{"compound": "Mn2FeSi", "space_group": "I4/mmm", "method": "DFT-PBEsol", "remark": "doubtful", "bulk modulus K [GPa]": 233}
{"compound": "ilmenite-type ZnSiO3", "space_group": "R-3", "system": "+1% biaxial strain in the (10-10) plane", "method": "PET-MAD-S 1.6 (machine-learned potential)", "mean atomic volume [Å³ per atom]": 9.1, "measured": "unstrained ZnSiO3 (C2/c): volume = 11.05 Å³/atom (diffraction)"}
{"compound": "Be3 Mg1 S3 Se1", "space_group": "Pmm2", "system": "on the lattice of CdBe3S3Se", "method": "B3PW91", "theoretical band gap [eV]": 4.18}
{"compound": "Mg1 S2 Zn1", "space_group": "P-4m2", "system": "+1.5% biaxial strain in the (001) plane", "method": "SevenNet-l3i5 (machine-learned potential)", "energy difference ΔE with respect to the unstrained lattice [meV atom⁻¹]": 1.966, "mean in-plane stress (negative in compression) [GPa]": 0.961}